DFT results

* InAlSc8N10 (space group P2/m, no. 10), +1.5% biaxial strain parallel to (001): LDA cell volume per atom 11.0 A^3/atom
* Hf5NbN6 (space group P-3m1), +1% biaxial strain in the (0001) plane: PET-OMAD-S (machine-learned potential) cell volume per atom 11.4 A^3/atom
* wurtzite CdS, -2.4% biaxial strain parallel to (11-20): PBEsol cell volume per atom 24.3 A^3/atom [lab value: unstrained CdS (P63mc): volume 25.12 Å³/atom (diffraction)]
* Co9S8 (space group Fm-3m), +2.25% biaxial strain in the (001) plane: PBE cell volume per atom 14.2 A^3/atom [lab value: unstrained Co9S8 (Fm-3m): volume 14.39 Å³/atom (diffraction)]